Simulation summary

Within r2SCAN+D3(BJ), hexagonal Sb2Si3S9 (P6_3/m, hexagonal) (+1% equibiaxial strain in (0001)) is found to have a lattice constant a of 8.493 Å, a lattice constant c of 11.58 Å, a density of 2.830 g/cm³, a mean distance to the nearest neighbour of 2.169 Å, a shortest distance from Sb to its first shell of neighbours of 2.484 Å and a longest distance from Sb to its first shell of neighbours of 2.484 Å.

MnCl2 (P4/nbm) was studied in HSE06 hybrid DFT, where its calculated band gap equals 4.37 eV.

Within r2SCAN meta-GGA, monoclinic NbFe2Ni8 (C2/m, monoclinic) is found to have a net magnetic moment of 0.86 μB per atom.

monoclinic ScTaFeGe2 (C2/m, monoclinic) was studied in MACE-MPA-0 (machine-learned potential), where its bulk modulus equals 160 GPa.

monoclinic Ba3HfZr2Sb6 (C2/m, monoclinic) was studied in DFT (PBEsol), where its elastic Debye temperature equals 211.3 K.

Within HSE12s, Hf2Zr2Se7Te (Cm) (+2% uniaxial strain along [001]) is found to have a calculated band gap of 0.35 eV.

Ni2In-type SrF2 (P6_3/mmc, hexagonal) (6 GPa) was studied in r2SCAN meta-GGA, where its median energy of the optical transitions equals 14.76 eV.

tetragonal ZrSnS4 (P-4m2, tetragonal) (-3% uniaxial deformation along [001]) was studied in DFT (PBEsol), where its energy relative to the unstrained cell equals 3.067 meV/atom and its uniaxial stress, positive in tension equals -1.360 GPa.

Within r2SCAN+rVV10, triclinic C14H12CoN2O10 (P-1, triclinic) (8 GPa) is found to have a lattice constant a of 4.713 Å, a lattice constant b of 5.974 Å, a lattice constant c of 10.70 Å, a density of 2.518 g/cm³, a mean distance to the nearest neighbour of 1.168 Å and a shortest distance from Co to its first shell of neighbours of 1.874 Å.

Within MACE-MPA-0 (machine-learned potential), tetragonal Sc2PtGa (P4/mmm, tetragonal) is found to have a volume of 18.5 Å³ per atom.

monoclinic ZrCrSe4 (P2/m, monoclinic) was studied in rev-vdW-DF2, where its density of states within about 0.2 eV of the Fermi level equals 0.419 states/eV per atom, its spin polarisation near the Fermi level equals 60.95 % and its largest spin moment on one atom equals 2.518 μB.

orthorhombic Ca2GeSb2 (Cmc2_1, orthorhombic) was studied in HSE06 hybrid DFT, where its density equals 4.508 g/cm³, its mean distance to the nearest neighbour equals 2.896 Å, its lattice constant a equals 4.258 Å, its lattice constant b equals 20.65 Å, its lattice constant c equals 6.640 Å and its mean distance from the Sb site to its first shell of neighbours equals 2.739 Å.

As measured, C34H20F4O2 (P-1) has a = 6.081, b = 9.267 Å (single crystal, 93.1 K, single-crystal X-ray diffraction, on the paper's own axes). triclinic C34H20F4O2 (P-1, triclinic) (4.5 GPa) was studied in r2SCAN+D3(BJ), where its lattice constant a equals 5.803 Å, its lattice constant b equals 8.705 Å, its lattice constant c equals 11.03 Å, its density equals 1.816 g/cm³, its mean distance to the nearest neighbour equals 1.172 Å and its shortest distance from C to its first shell of neighbours equals 1.074 Å.

trigonal Cr4HfSe8 (P-3m1, trigonal) was studied in DFT (PBEsol), where its density equals 6.672 g/cm³, its mean distance to the nearest neighbour equals 2.510 Å, its lattice constant a equals 7.100 Å, its lattice constant c equals 5.806 Å and its mean distance from the Hf site to its 8 nearest neighbours equals 2.717 Å.

Within HSE06 hybrid DFT, tetragonal LiLa2AgO2Te2 (P-4m2, tetragonal) is found to have a density of 6.446 g/cm³, a mean distance to the nearest neighbour of 2.611 Å, a lattice constant a of 4.225 Å, a lattice constant c of 9.811 Å and a mean distance from the Te site to its 4 nearest neighbours of 2.819 Å.

Within r2SCAN meta-GGA, Cs2Pb2STe2 (C2/m) is found to have a hole mass (harmonic mean over directions) of 1.186 m_e.

cubic CoNi5O8 (F-43m, cubic) (-1% equibiaxial strain in (111)) was studied in DFT (PBEsol) (remark: doubtful), where its volume equals 9.2 Å³ per atom.

tetragonal DyCuOSe (P4/nmm, tetragonal) (-1.5% equibiaxial strain in (100)) was studied in MACE-MPA-0 (machine-learned potential), where its volume equals 16.2 Å³ per atom.

Within WC, NaBaAgSnS4 (I-4) is found to have a formation energy of -1.00 eV per atom.

monoclinic CuMgAlSe3 (Cm, monoclinic) was studied in B3LYP, where its calculated smallest direct gap equals 2.348 eV.

Within rVV10, Sn2HgS3 (I4/mmm) (remark: without LO-TO splitting) is found to have a highest zone-center phonon frequency of 180 cm⁻¹.

Pd7Tl (Fm-3m) was studied in rev-vdW-DF2, where its density of states within about 0.2 eV of the Fermi level equals 1.461 states/eV per atom.

When unstrained Pt2Si (I4/mmm) is measured, the volume is 15.49 Å³/atom (diffraction). Pt2Si (I4/mmm) (+1.2% biaxial strain in the (100) plane) was studied in HSE06 hybrid DFT, where its volume equals 15.5 Å³ per atom.

As measured, CoAs2O6 (P-31m) has an ordered moment of 2.66 μB (for Co, low-temperature neutron powder diffraction). trigonal CoAs2O6 (P-31m, trigonal) was studied in r2SCAN+SOC, where its largest spin moment on one atom equals 2.735 μB and its largest orbital moment on one atom, in size equals 0.087 μB.

Within r2SCAN-L, orthorhombic Fe2Pd6Au (Fmmm, orthorhombic) (ferromagnetic order) is found to have a net magnetic moment of 0.89 μB per atom.

Within SG4, rhombohedral Sn7S2Se2Te3 (R-3m, rhombohedral) (-1.2% equibiaxial strain in (0001)) is found to have a calculated band gap of 0.00 eV.

hexagonal Y3AuZn2Al3 (P-62m, hexagonal) was studied in r2SCAN meta-GGA, where its density of states within about 0.2 eV of the Fermi level equals 0.425 states/eV per atom.

ε-Ag3Sn (+1.5% shear, axes [010] and [001]) was studied in HSE06 hybrid DFT, where its density of states within about 0.2 eV of the Fermi level equals 0.226 states/eV per atom, its energy relative to the unstrained cell equals 0.420 meV/atom and its shear stress equals 0.426 GPa.

thortveitite-type Sc2Ge2O7 (12 GPa) was studied in DFT-LDA, where its volume equals 11.1 Å³ per atom.

Within r2SCAN+rVV10, monoclinic NbTiPt2S8 (C2/m, monoclinic) is found to have a formation energy of -0.96 eV per atom.

tetragonal CoNi6Ga (P4/mmm, tetragonal) was studied in r2SCAN meta-GGA, where its formation energy equals -0.14 eV per atom.

Within PET-OMAD-S (machine-learned potential), trigonal Hg3Zn3Se4Te2 (P3m1, trigonal) is found to have a volume of 27.4 Å³ per atom.